Q: What does HSE06 hybrid DFT give for β-CuCNS in P63mc?
A: The theoretical direct gap E_g,dir is 3.613 eV.
Experimentally, CuCNS (rhombohedral beta-CuCNS, R3m) has a smallest direct gap of 3.84 eV (film, UV-vis absorption).